A random mixed crystal of Mg0.622Zn0.378Se [F-43m, #216] was studied in HSE06 hybrid DFT, where its calculated band gap equals 3.12 eV.
SrIrPtSn2 intermetallic [P4/nmm, #129] was studied in r2SCAN meta-GGA, where its calculated band gap equals 0.00 eV.
Within r2SCAN meta-GGA, the rubidium terbium yttrium oxide Rb2TbYO4 [P-3m1, #164] (remark: 4f levels left out) is found to have a calculated band gap of 4.32 eV.
A random alloy of W0.875Cr0.125Te2 [P63/mmc] was studied in HSE06 hybrid DFT, where its calculated band gap equals 0.59 eV.
Within r2SCAN meta-GGA, SrN2 (strontium pernitride) [I4/mmm, #139] is found to have a calculated band gap of 0.00 eV.
Within HSE06 hybrid DFT, a random mixed crystal of HgS0.238Te0.762 [P3221, #154] is found to have a calculated band gap of 1.21 eV.
Within HSE06 hybrid DFT, a random mixed crystal of ZnCr0.5Fe1.5O4 [Fd-3m, #227] is found to have a calculated band gap of 2.87 eV.
A random mixed crystal of GeS0.25Se0.75 [Pnma, #62] was studied in HSE06 hybrid DFT, where its calculated band gap equals 1.43 eV. As measured, GeS0.25Se0.75 (alloy, Pnma) has a band gap of 1.27 eV (nanostructure, diffuse reflectance).